* cubic PtAs2 (space group Pa-3, no. 205): DFT-PBEsol computed band gap 0.21 eV [lab value: band gap 0.8 eV (thermal gap)]
* LiBeAs (space group P4/nmm): DFT-PBEsol (remark: doubtful) lattice thermal conductivity along the c axis at 300 K 5.032 W/(m K)
* α-Cr, external pressure of 2 GPa: DFT-PBEsol volume 11.0 Å³ per atom [lab value: Cr (Im-3m) at ambient pressure: volume 11.99 Å³/atom (diffraction)]
* tetragonal HfSiC2 (space group P-4m2, no. 115), +1.5% (001) biaxial strain: vdW-DF-C09 volume 13.4 Å³ per atom
* scheelite-type BaMoO4 (space group I4_1/a, no. 88): DFT-PBEsol shear modulus (Hill average) 25.20 GPa, Young's modulus (Hill average) 66.77 GPa, elastic constant C11 97.40 GPa, elastic constant C12 57.61 GPa, elastic constant C13 45.37 GPa
* tetragonal LiAlGe (space group P4/nmm, no. 129): DFT-PBEsol energy of formation -0.24 eV per atom
* alpha-CsCl (space group Pm-3m), at 3 GPa: DFT-PBEsol volume 30.0 Å³ per atom [lab value: CsCl (Pm-3m) at ambient pressure: volume 34.84 Å³/atom (diffraction)]
* cubic Li2AgIn (space group F-43m, no. 216): revTPSS volume 16.9 Å³ per atom [lab value: volume 17.74 Å³/atom (diffraction)]
* cubic ordered ScSe0.75S0.25 (space group Pm-3m, no. 221): PET-OMAD-S (machine-learned potential) bulk modulus 93 GPa
* rhombohedral ordered Cs0.5Rb0.5O3Br (space group R3m, no. 160): DFT-PBEsol hole mass (harmonic mean over directions) 1.829 m_e, shear modulus (Hill average) 10.98 GPa, Young's modulus (Hill average) 27.40 GPa, elastic constant C11 39.58 GPa, elastic constant C12 13.44 GPa, elastic constant C13 10.39 GPa
* IrCuGa2 (space group P4/mmm): DFT-PBEsol energy of formation -0.21 eV per atom
* antifluorite Na2O, -1% uniaxial strain parallel to [001]: PET-OMAD-S (machine-learned potential) energy relative to the unstrained cell 0.437 meV/atom, uniaxial stress, positive in tension -0.976 GPa
* hexagonal LiBaBi (space group P6_3/mmc, no. 194): DFT-PBEsol energy of formation -0.88 eV per atom
* rutile MgF2 (space group P4_2/mnm, no. 136), external pressure of 6 GPa: GW (G0W0 from PBE) computed band gap 11.82 eV [lab value: MgF2 (P42/mnm) at ambient pressure: optical gap 11.8 eV (single crystal)]
* ScNiSb (space group F-43m), on the lattice of LuNiSb: DFT-PBEsol (remark: doubtful: the gap is so narrow that the bands may be inverted) hole mass (harmonic mean over directions) 0.329 m_e
* cubic ZnO (space group F-43m, no. 216): PBE+D3(BJ) computed band gap 0.65 eV [lab value: band gap 3.27 eV (zinc blende)]
* anti-La2O3-type Mg3Sb2: LAK energy of formation -0.32 eV per atom [lab value: formation enthalpy -313 kJ/mol (trigonal, 298 K)]
* orthorhombic ordered Sn0.75Si0.25O2 (space group Immm, no. 71): DFT-PBEsol bulk modulus 205 GPa
* tetragonal Rb (space group I4/mmm, no. 139): DFT-PBEsol density of states within about 0.2 eV of the Fermi level 0.887 states/eV per atom, mean Fermi velocity 7.317 10⁵ m/s, Drude plasma energy (mean over directions) 3.805 eV, Drude plasma energy (in the basal plane) 3.802 eV, Drude plasma energy (along c) 3.812 eV, resistivity times mean free path, ρλ (mean over directions) 24.79 10⁻¹⁶ Ω m² [lab value: Rb (Im-3m): plasma energy 3.65 eV (from optical plasma edge, core polarisation neglected)]
* GaP, external pressure of 1.5 GPa: vdW-DF2 (remark: doubtful) mean electron mass 0.31 electron masses [lab value: GaP (F-43m): electron mass 0.25 m_e (n-type, cyclotron mass, B along [100], pulsed-field cyclotron resonance)]
* perovskite KZnF3 (space group Pm-3m, no. 221), external pressure of 3 GPa: DFT-PBEsol volume 12.9 Å³ per atom [lab value: KZnF3 (Pm-3m) at ambient pressure: volume 13.29 Å³/atom (diffraction)]
* cubic PbF2: DFT-PBEsol volume 17.0 Å³ per atom [lab value: volume 17.38 Å³/atom (diffraction)]
* Ba2NH (space group R-3m), -0.5% biaxial strain in the (0001) plane: DFT-PBEsol bulk modulus 38 GPa
* ceria (CeO2): DFT (LDA) (remark: doubtful) mean electron mass 3.40 electron masses